Q: What does DD-r2SCANH with spin-orbit coupling give for Sr2ScTaO6 [P21/c]?
A: The calculated band gap is 6.0 eV.

Q: What does r²SCAN give for Sr₂Pd₂Sn [Fdd2, no. 43]?
A: The calculated band gap is 0.0 eV.

Q: What does r²SCAN give for SrPd₅H₆ [P3m1, no. 156]?
A: The calculated band gap is 0.0 eV.

Q: What does PBE0 give for Cs₂LiLuF₆ [Fm3̄m, no. 225]?
A: The calculated band gap is 10.0 eV.

Q: What does HSE06 give for Mn₄CrS₅ [I4̄, no. 82]?
A: The calculated band gap is 2.0 eV.

Q: What does r²SCAN give for CuNbO3F [P-1]?
A: The calculated band gap is 1.8 eV.

Q: What does r²SCAN give for Na₂LiPO₄ [Pc, no. 7]?
A: The calculated band gap is 5.3 eV.

Task: estimate the DD-r2SCANH with spin-orbit coupling result for K2Ta3Cl9 [C2/m].
Answer: calculated band gap 2.5 eV

Q: What does r2SCAN+rVV10 give for Al3O4F [P-3]?
A: The calculated band gap is 7.2 eV.

Q: What does HSE06 give for Ba2NCl [R-3m]?
A: The calculated band gap is 1.9 eV.

Task: estimate the r²SCAN result for BaSrMn4N4 [P4/mmm].
Answer: calculated band gap 0.3 eV

Q: What does HSE06 give for SrCO₃ [P2₁3, no. 198]?
A: The calculated band gap is 6.5 eV.

Q: What does r²SCAN give for AgGeIO₆ [P312, no. 149]?
A: The calculated band gap is 0.7 eV.

Task: estimate the PBE result for Lu2NiMnO6 [P21/c].
Answer: calculated band gap 1.1 eV
As measured, it has a band gap of 1.56 eV (UV-visible absorption).

Task: estimate the HSE06 result for CdPbPo₂ [P2₁2₁2₁, no. 19].
Answer: calculated band gap 0.8 eV

Task: estimate the r2SCAN+rVV10 result for Tl₂PbSnS₄ [P2₁, no. 4].
Answer: calculated band gap 1.4 eV

Q: What does HSE06 give for KZnSb [P6̄m2, no. 187]?
A: The calculated band gap is 1.1 eV.

Q: What does HSE06 give for Hg4CdO5 [C2]?
A: The calculated band gap is 2.2 eV.

Q: What does LDA give for YNi₂Zn₂ [I4/mmm, no. 139]?
A: The calculated band gap is 0.0 eV.

Task: estimate the r²SCAN result for Na₂Fe(SO₄)₂·2H₂O [P1̄, no. 2].
Answer: calculated band gap 1.3 eV

Task: estimate the HSEsol result for SrZnHf₂O₆ [R3, no. 146].
Answer: calculated band gap 5.3 eV

Q: What does HSE06 give for Mn₃FeTe₄ [I4̄2m, no. 121]?
A: The calculated band gap is 2.4 eV.

Q: What does G0W0 with spin-orbit coupling give for SrZnCl₄ [I4₁/a, no. 88]?
A: The calculated band gap is 7.5 eV.

Task: estimate the HSE06 result for BaAgCuTe₂ [Pnma, no. 62].
Answer: calculated band gap 1.5 eV

Q: What does r²SCAN give for CaPdIn₂ [Cmcm, no. 63]?
A: The calculated band gap is 0.0 eV.

Q: What does HSE06 give for SrSe11O23 [Pm]?
A: The calculated band gap is 4.4 eV.

Task: estimate the PBE result for Ta₂Mo₃B₄ [Immm, no. 71].
Answer: calculated band gap 0.0 eV

Q: What does HSE06 give for FeAl3O6 [Pm]?
A: The calculated band gap is 3.9 eV.

Task: estimate the HSE06 result for Tl₂AgSbSe₄ [C2/c, no. 15].
Answer: calculated band gap 0.0 eV

Task: estimate the r2SCAN+rVV10 result for TaNi₆Al [P6₃/mmc, no. 194].
Answer: calculated band gap 0.0 eV

Task: estimate the r2SCAN+U+rVV10 result for AgMnSbBr6 [P312].
Answer: calculated band gap 2.5 eV

Q: What does G0W0 with spin-orbit coupling give for Se₂S₁₀ [Pnnm, no. 58]?
A: The calculated band gap is 3.4 eV.